crystal  symmetry  method  cell volume per atom [A^3/atom]  measured
PdAgH  R3m  r2SCAN meta-GGA  12  -
C4 O11 Ta2  Cmmm, no. 65  r²SCAN+D4  14  -
Br1 P1 Sr2  R-3m, no. 166  r²SCAN+rVV10  31  -
hexagonal RhB  -  r2SCAN meta-GGA  10  -
Zr2Cd  I4/mmm  r2SCAN meta-GGA  22  -
Al1 Si7 Sr4  R3, no. 146  r2SCAN meta-GGA  24  -
Li2 P2 Sc1  P-3m1, no. 164  r2SCAN meta-GGA  17  -
Bi1 O4 Ta1  P2/c, no. 13  HSE06 hybrid DFT  13  Bi1 O4 Ta1 (Pnna): volume 13.72 Å³/atom (diffraction)
Br2 S1 Zr4  R3m, no. 160  r2SCAN meta-GGA  24  -
Al1 La3 Mn1 S7  P6₃, no. 173  r2SCAN meta-GGA  23  -
Cl2 Mg1 O4  C2, no. 5  r2SCAN meta-GGA  15  -
SrHBr  P4/nmm  r²SCAN+rVV10  21  volume 21.99 Å³/atom (diffraction)
Ag1 Li1 S1  Cmcm, no. 63  vdW-DF-cx  18  -
BaHF  P4/nmm  r²SCAN+rVV10  17  -
Cu1 Te2 Zr1  Pm, no. 6  r2SCAN meta-GGA  26  -
Au2 Cd1 Ti1  Fm-3m, no. 225  DFT (PBE)  18  -
ZrCl4  Cmmm  r²SCAN+D4  27  ZrCl4 (P2/c): volume 27.82 Å³/atom (diffraction)
Ba3 Ge2 Hf3 S11  P-1, no. 2  r²SCAN+rVV10  24  -
B2 C1 Co2 Gd1  I4/mmm, no. 139  r2SCAN meta-GGA  11  -
Ge1 S4 Sr3  Cm, no. 8  r²SCAN+rVV10  26  -
Hg1 O3 Pb2  C2/c, no. 15  r²SCAN+rVV10  20  -
BaPdAs  P63/mmc  r2SCAN meta-GGA  26  -
C1 Re3 U1  Pm-3m, no. 221  r2SCAN meta-GGA  15  -
Bi1 K1 O6 Sr3  R-3c, no. 167  r2SCAN meta-GGA  16  -